DFT results

LaAgIn5 (space group P4/mmm)
functional: SCAN
electronic density of states near the Fermi level (within about 0.2 eV): 0.415 states/eV per atom

BaCaAuAs (space group F-43m)
functional: PET-OMAD-S (machine-learned potential)
bulk modulus K: 46 GPa

SnSiO4 (space group I41/a)
functional: DFT (PBEsol)
volume: 9.8 A^3/atom

cubic Nb3Fe (space group Fm-3m), keeping the Nb3Ru lattice
functional: mBEEF
electronic density of states near the Fermi level (within about 0.2 eV): 0.777 states/eV per atom
Fermi velocity averaged over the Fermi surface: 4.367 10⁵ m/s
spin polarization P close to the Fermi level: -13.41 %
maximum site-projected spin moment: 2.314 μ_B

CaFe3ZnAl (space group P2/m)
functional: DFT (r2SCAN)
formation enthalpy: -0.03 eV atom⁻¹

CsRbOsO2F4 (space group Cm), +1.5% biaxial strain in the (001) plane
functional: DFT (PBEsol)
E(ε) − E(0): 1.193 meV atom⁻¹
mean in-plane stress (negative in compression): 0.711 GPa

rhombohedral Y2Rh3Ge (space group R-3m)
functional: BEEF-vdW
electronic density of states near the Fermi level (within about 0.4 eV): 0.553 states/eV per atom

cubic MgYPdGa (space group F-43m)
functional: DFT (PBEsol)
remark: without LO-TO splitting
highest Γ-point phonon frequency: 228 cm-1

AuCuSb2 (space group Amm2)
functional: hybrid DFT (HSE06)
electronic density of states near the Fermi level (within about 0.2 eV): 0.283 states/eV per atom
Fermi velocity averaged over the Fermi surface: 8.593 10⁵ m/s

rhombohedral CoPtF6 (space group R-3), +1.6% biaxial strain in (10-10), no Poisson relaxation
functional: hybrid DFT (HSE06)
maximum site-projected spin moment: 2.743 μ_B
E(ε) − E(0): 1.989 meV atom⁻¹
mean in-plane stress (negative in compression): 1.489 GPa

orthorhombic InGa2P3 (space group Pmm2), keeping the InGa2As3 lattice
functional: hybrid DFT (HSE06)
theoretical band gap E_g: 1.24 eV

cubic Nb3In (space group Pm-3n)
functional: rev-vdW-DF2
volume: 18.7 A^3/atom
experiment: volume 18.64 Å³/atom (diffraction)

trigonal Na3HCl2 (space group P-3m1)
functional: PET-MAD-S 1.6+D3(BJ) (machine-learned potential)
remark: without LO-TO splitting
highest Γ-point phonon frequency: 705 cm-1

trigonal InGa3P3Sb (space group P3m1), (11-20) plane strained biaxially by +0.8%
functional: PET-OMat-S (machine-learned potential)
volume: 24.7 A^3/atom

trigonal NaGeP (space group P3m1)
functional: GW (G0W0 from HSE06)
theoretical band gap E_g: 1.57 eV

rhombohedral Bi2SSe2 (space group R-3m)
functional: rVV10
formation enthalpy: -0.43 eV atom⁻¹

orthorhombic CaLaRhCo (space group Amm2)
functional: DFT (PBEsol)
magnetic moment per atom: 0.18 μB/atom

rhombohedral dimolybdenum nitride (space group R-3m), external pressure of 4 GPa
functional: DFT (PBEsol)
minimum optical phonon frequency ω_min at the Γ point (imaginary modes negative): 144.1 cm-1

monoclinic Al5P2SbAs2 (space group C2)
functional: DFT (PBEsol)
volume: 22.9 A^3/atom

CSi3 (space group P2/m)
functional: PET-OMAD-S (machine-learned potential)
volume: 13.5 A^3/atom

triclinic Ca4Zn3HgAs4 (space group P1)
functional: SOGGA11
theoretical band gap E_g: 0.49 eV

cubic V3W5 (space group Im-3m), (110) plane strained biaxially by +1.5%
functional: hybrid DFT (HSE06)
volume: 14.9 A^3/atom

B2 CoGa, external pressure of 6 GPa
functional: DFT-LDA
volume: 11.0 A^3/atom
experiment: CoGa (Pm-3m) at ambient pressure: volume 11.98 Å³/atom (diffraction)

monoclinic Ag2GeS3 (space group Cc)
functional: DFT (PBEsol)
volume: 21.5 A^3/atom
experiment: Ag2GeS3 (Cmc21): volume 22.06 Å³/atom (diffraction)